First-principles data

crystal, space group, case, method, remark, result, measured
Zn2SnSiAs3P, P1, -, HSE06 hybrid DFT, -, ΔEf -0.3 eV/atom, -
WVC, P-3m1, -, PET-MAD-S 1.6 (machine-learned potential), -, lowest zone-center optical phonon frequency (negative if imaginary) 61.28 cm-1, -
CsNbBr6, R-3m, on the lattice of CsNbCl6, PBEsol+DMFT, -, largest persistent d-electron local moment in the paramagnet 0.012 μB; largest instantaneous d-electron local moment 1.583 μB, -
Ba₄AlGa₃O₁₀, Fmm2, -, MACE-MPA-0 (machine-learned potential), without LO-TO splitting, top zone-centre optical mode 719 cm-1, -
Ba3Ti2O7, I4/mmm, -, HSE06 hybrid DFT, -, computed band gap 3.4 eV, -
ScAl₂, P6/mmm, -, HSE03, -, computed band gap 0.0 eV, "ScAl2 (C15 (Cu2Mg type), Fd-3m): band gap 0 eV (a metal, no gap)"
Sc₃CuGaAl₂Ge₂, Amm2, -, rSCAN, -, average DOS within approximately ±0.2 eV of the Fermi level 0.470 states/eV per atom, -
fluorite-type mercury difluoride, -, -, DFT-LDA, -, atomic volume 14 A^3/atom, volume 14.17 Å³/atom (diffraction)